{"formula": "alpha-quartz SiO2", "sg": "P3121", "case": "(0001) surface, 7.4 Å film", "experiment": "bulk SiO2 (P42/mnm): optical gap 8.75 eV (single crystal, 290 K, optical absorption threshold)", "xc": "DFT (PBEsol)", "computed minimum vertical band gap [eV]": 3.556}
{"formula": "wurtzite zinc sulfide", "case": "(10-10)-oriented surface, 6.6 Å thick", "experiment": "bulk ZnS (2H, P63mc): band gap 3.91 eV (2 K, gap at Gamma)", "xc": "HSE06@PBE", "computed minimum vertical band gap [eV]": 3.585}
{"formula": "monoclinic BiGaO3", "sg": "C2/m, monoclinic", "case": "(001)-oriented surface, 20.7 Å thick", "xc": "HSE06@PBE", "computed minimum vertical band gap [eV]": 3.025}
{"formula": "hexagonal Br2PRbTi", "sg": "P-6m2, hexagonal", "case": "(11-20)-oriented surface, 8.4 Å thick", "xc": "DFT (PBE)", "computed minimum vertical band gap [eV]": 0.162}
{"formula": "trigonal beryllium chloride", "sg": "P-3m1, trigonal", "case": "2D sheet, 4 ML", "xc": "LDA (VWN)", "computed minimum vertical band gap [eV]": 6.056}
{"formula": "tetragonal AsBaCdF", "sg": "P4/nmm, tetragonal", "xc": "DFT-LDA", "computed minimum vertical band gap [eV]": 0.829}
{"formula": "trigonal AlGaN2", "sg": "P3m1, trigonal", "case": "(11-20)-oriented surface, 6.3 Å thick", "xc": "HSE06@PBE", "computed minimum vertical band gap [eV]": 3.394}
{"formula": "monoclinic ClKO3", "experiment": "band gap 8.0 eV (reflection and photoemission yield spectra)", "xc": "HSE06@PBE", "computed minimum vertical band gap [eV]": 7.241}